Calculated properties

compound & space group & system & theory & remark & result & experimental value \\
\hline
CdF2 & - & nanosheet, biaxially strained in plane by +1% & DFT (PBE) & doubtful & hole eff. mass (directional harmonic avg.) 2.941 m_e & - \\
InB2N2P & Cm & - & mBJ & - & hole eff. mass (directional harmonic avg.) 1.308 m_e & - \\
MgSnZn2O4 & Cm & uniaxially strained by +3% along [001] & DFT (LDA) & - & hole eff. mass (directional harmonic avg.) 1.336 m_e; strain-induced change in total energy 2.613 meV/atom; applied uniaxial stress (σ > 0 for tension) 2.287 GPa & - \\
ordered W0.75Mo0.25O3 & I4mm & uniaxially strained by +1.6% along [001] & rev-vdW-DF2 & doubtful & hole eff. mass (directional harmonic avg.) 1.588 m_e & - \\
GeSiO4 & F-43m & - & DFT (PBEsol) & doubtful & hole eff. mass (directional harmonic avg.) 1.691 m_e & - \\
gamma-Sn3N4 & - & - & DFT (PBE) & doubtful & hole eff. mass (directional harmonic avg.) 0.818 m_e & - \\
B3PSb2 & P3m1 & +2% biaxial strain in the (0001) plane, other dimensions held & DFT (r2SCAN) & - & hole eff. mass (directional harmonic avg.) 0.209 m_e; strain-induced change in total energy 11.75 meV/atom; average in-plane stress (tensile positive) 5.643 GPa & - \\
Zn2InScO5 & P63/mmc & keeping the Zn2InGaO5 lattice & DFT (PBEsol) & - & hole eff. mass (directional harmonic avg.) 1.343 m_e & - \\
ordered AlP0.5As0.5 & R3m & - & DFT (PBE) & - & hole eff. mass (directional harmonic avg.) 0.277 m_e; polycrystalline shear modulus in the Voigt-Reuss-Hill approximation 43.33 GPa; E_VRH 108.9 GPa; elastic modulus C11 140.4 GPa; elastic modulus C12 46.08 GPa & - \\
GaAlO3 & R32 & keeping the InAlO3 lattice & revPBE & doubtful & hole eff. mass (directional harmonic avg.) 1.692 m_e & - \\
BiSbSe2Te & R3m & - & PBEsol+D3(BJ) & doubtful: the gap is so narrow that the bands may be inverted & hole eff. mass (directional harmonic avg.) 0.068 m_e & - \\
ordered Ge1.5Si1.5N4 & Pm & uniaxially strained by -1% along [001] & PBEsol+D3(BJ) & - & hole eff. mass (directional harmonic avg.) 1.159 m_e & - \\
ordered AlP0.75As0.25 & R3m & +2.25% [1-100]/[0001] shear strain & r2SCAN+D3(BJ) & - & hole eff. mass (directional harmonic avg.) 0.365 m_e; strain-induced change in total energy 1.483 meV/atom; shear stress τ 1.020 GPa & - \\
InCrO3 & R3c & - & WC & - & hole eff. mass (directional harmonic avg.) 3.086 m_e; largest atomic spin magnetic moment 2.411 μB & InCrO3 (Pnma): ordered moment 2.5 μB (for Cr, at 1.5 K, by neutron diffraction, on a polycrystal) \\
Li2BiSbF12 & P-1 & - & DFT (PBEsol) & doubtful & hole eff. mass (directional harmonic avg.) 7.468 m_e & - \\
sillimanite (Al2SiO5) & Pnma & +1.6% biaxial strain in (100), no Poisson relaxation & DFT (PBEsol) & - & hole eff. mass (directional harmonic avg.) 2.430 m_e; strain-induced change in total energy 6.486 meV/atom; average in-plane stress (tensile positive) 6.433 GPa & - \\